GGA-PBEsol run on BiSbOSe2 (Cmc2_1, no. 36), constrained to the BiSbOS2 lattice finished: calculated band gap = 0.4 eV
HSE06+D3 run on C16H2Br2F10N4 (P-1, no. 2), external pressure of 2 GPa finished: calculated band gap = 2.7 eV
PBE0@PBE run on CsO4Cl (P4_2/nmc, no. 137) finished: calculated band gap = 8.5 eV
SG4 run on CoMoV3Ti3 (R-3, no. 148) finished: calculated band gap = 0.0 eV
HSE06+D3(BJ) run on TaZr2S5Te (Cm, no. 8), +0.5% (001) biaxial strain finished: calculated band gap = 0.0 eV
M06-SX run on Rb3TaSeTe3 (R3m) finished: calculated band gap = 2.4 eV
OFR2 run on AlGa6Li (P4/mmm, no. 123), external pressure of 10 GPa finished: calculated band gap = 0.0 eV
WC run on GaIn2AlP3Sb (Pm, no. 6), +0.8% (001) biaxial strain finished: calculated band gap = 0.4 eV
HSE06+D3 run on C4H8N2O2Se (P-1, no. 2), external pressure of 1.5 GPa finished: calculated band gap = 3.2 eV
evGW0@r2SCAN run on C2H4N2Te2 (P2_1/c, no. 14) finished: calculated band gap = 2.8 eV
r2SCAN+rVV10 run on Kr (Im-3m) finished: calculated band gap = 7.9 eV; vs experimental value: Kr (solid, Fm-3m): band gap = 11.7 eV (20 K, optical absorption)
LDA run on Sn3Ti2SSe9 (P3m1), on the lattice of Sn3Zr2SSe9 (remark: doubtful: the gap is so narrow that the bands may be crossed or inverted) finished: calculated band gap = 0.1 eV
WC run on WMoC2 (P-6m2, no. 187), constrained to the NbMoC2 lattice finished: calculated band gap = 0.0 eV; vs experimental value: unstrained WMoC2 (hexagonal, P-6m2): band gap = 0 eV (a metal, no gap)
GGA-PBEsol run on PbGaAlZnLa (P4mm, no. 99), constrained to the LaZnAlGaGe lattice finished: calculated band gap = 0.0 eV
r²SCAN run on BiYLa2Te2 (Imm2, no. 44), uniaxial strain ε = +1.2% along [001] finished: calculated band gap = 0.0 eV
r2SCAN+SOC run on Rh2Cu2WMo (Imm2, no. 44) finished: calculated band gap = 0.0 eV
r2SCAN+D3(BJ)-ATM run on C6Br6 (P2_1/c, no. 14) finished: calculated band gap = 2.5 eV
HSE06+D3 run on GaInTe2 (P3m1, no. 156) finished: calculated band gap = 1.0 eV
GGA-PBEsol run on MoCr4Hf2Ta (Pmmm, no. 47), constrained to the TaNb2Cr4Mo lattice finished: calculated band gap = 0.0 eV
r²SCAN run on Bi3SbSe2Te4 (Pm, no. 6), -1% (010) biaxial strain finished: calculated band gap = 0.3 eV
HSE run on NbZrSe4 (P2/m, no. 10), uniaxial strain ∥ [001]: +3%, transverse dimensions constant finished: calculated band gap = 0.0 eV
GGA-PBEsol run on RbNaMnH6 (F-43m), on the lattice of KNaMnH6 finished: calculated band gap = 2.1 eV
PBEsol+DMFT run on RhMn3Ag2 (Pm) finished: calculated band gap = 0.0 eV
HSE run on CdCaOS (P6_3mc, no. 186) finished: calculated band gap = 2.8 eV
GGA-PBEsol run on Cu2SrO2 (I4_1/amd, no. 141), constrained to the BaCu2O2 lattice finished: calculated band gap = 1.6 eV; vs experimental value: unstrained Cu2SrO2 (I41/amd): band gap = 3.3 eV
r²SCAN run on ThMn2Si2 (I4/mmm), spins up-up-down finished: calculated band gap = 0.0 eV
BLYP run on Pd3ScIn2 (P4/mmm, no. 123) finished: calculated band gap = 0.0 eV
HSE run on full-Heusler Co2MnGe, -1% (111) biaxial strain finished: calculated band gap = 0.0 eV; vs experimental value: unstrained Co2MnGe (L21 Heusler, Fm-3m): band gap = 0 eV (metallic, no gap)
HSE06@PBE run on chalcopyrite MgSiN2, -2.4% (001) biaxial strain finished: calculated band gap = 4.7 eV; vs experimental value: unstrained MgSiN2 (Pna21): band gap = 5.6 eV (X-ray emission and absorption)
r2SCAN+SOC run on Pb2PdLa (Cmcm, no. 63) finished: calculated band gap = 0.0 eV
TPSS run on zinc blende BeS, +2% (001) biaxial strain finished: calculated band gap = 3.0 eV; vs experimental value: unstrained BeS (F-43m): band gap = 5.5 eV
HSE06+D3 run on beta-InSe (P63/mmc) finished: calculated band gap = 1.3 eV; vs experimental value: band gap = 1.28 eV